DFT results

Crystal & Space group & Case & Method & Volume per atom [Å³/atom] & observed \\
\hline
Y$_2$SiMoO$_8$ & I-4, tetragonal & +2.4% biaxial strain in the (001) plane & SevenNet-0+D3(BJ) (machine-learned potential) & 12.1 & - \\
K2TeS2 & Cmc21 & - & r²SCAN & 29.7 & - \\
BaCo$_2$C$_2$ & I4/mmm, tetragonal & - & AM05 & 13.1 & - \\
LaBiAl2O6 & Imm2 & +1.5% uniaxial strain along [100] & LDA & 10.7 & - \\
AlSCl & P3m1, trigonal & - & rev-vdW-DF2 & 23.4 & - \\
ScZrSnC & P6$_3$mc, hexagonal & - & r²SCAN & 18.1 & - \\
IrNi$_2$GaB & P4/mmm, tetragonal & - & OFR2 & 11.7 & - \\
SrCaPd2O6 & Amm2 & - & LDA & 11.2 & - \\
BaPdZn$_2$Si & I4mm, tetragonal & - & r²SCAN & 20.6 & - \\
ordered Hg$_{0.8}$Mg$_{0.2}$S$_{0.8}$Se$_{0.2}$ & R3m, rhombohedral & - & MACE-MPA-0 (machine-learned potential) & 27.1 & - \\
AgAlB4 & Immm & - & r²SCAN & 9.5 & - \\
In$_2$Ga$_2$BAs$_5$ & I-4m2, tetragonal & - & GFN1-xTB (tight binding) & 22.4 & - \\
W$_2$Cr$_3$Mo & Amm2, orthorhombic & - & MS1 & 13.6 & - \\
Li$_2$InCl$_3$ & P-4m2, tetragonal & at 4 GPa & PBEsol & 19.8 & - \\
CsMgAgS$_2$ & Cmme, orthorhombic & +1.5% biaxial strain in the (010) plane & AM05 & 27.9 & - \\
CsLi$_2$Sb & R-3m, rhombohedral & - & PBEsol+D3(BJ) & 29.3 & - \\
AgZn$_2$I$_5$ & P1, triclinic & - & r2SCAN+D3(BJ)-ATM & 36.5 & - \\
NbFeSb & F-43m, cubic & - & PBEsol & 17.0 & - \\
PtNi & R-3m & - & EAM (force field) & 12.7 & - \\
Fe$_2$Co & I4/mmm, tetragonal & - & HISS & 12.0 & - \\
CaSr2As2 & P-3m1 & - & LDA & 29.0 & - \\
ZnAl$_2$Se$_4$ & P-42m, tetragonal & - & PET-OMAD-S (machine-learned potential) & 23.4 & ZnAl2Se4 (I-4): volume 23.58 Å³/atom (diffraction) \\
La$_2$GaSi$_2$ & Immm, orthorhombic & - & r²SCAN & 23.7 & - \\
Pb$_2$O$_3$ & P2$_1$/c, monoclinic & +3% uniaxial strain along [100] & PBEsol & 15.6 & unstrained Pb2O3 (P21/c): volume 15.28 Å³/atom (diffraction) \\
CrB$_4$ & Immm, orthorhombic & -0.8% biaxial strain in the (001) plane & HSE06 & 7.1 & unstrained CrB4 (Immm): volume 7.45 Å³/atom (diffraction) \\
Tl$_2$PtBr$_5$F & I4mm, tetragonal & - & r²SCAN & 29.3 & - \\
TaNbAsP & Pc & - & optB88-vdW & 17.0 & - \\
Pb$_2$CdI$_6$ & P-31m, trigonal & at 1.5 GPa & HSE06+D3 & 38.1 & - \\
Cs$_2$TeBr$_4$I$_2$ & I4/mmm, tetragonal & - & PBEsol & 38.5 & - \\
Ag$_2$HgI$_4$ & I-42m, tetragonal & - & PBEsol & 36.1 & Ag2HgI4 (I-4): volume 36.01 Å³/atom (diffraction) \\
Sn$_3$Pb$_5$ & P-43m, cubic & - & r²SCAN & 39.5 & - \\
Ca$_3$Al$_2$Te$_6$ & R3, rhombohedral & -2% biaxial strain in the (0001) plane & PBEsol+D3 & 34.3 & - \\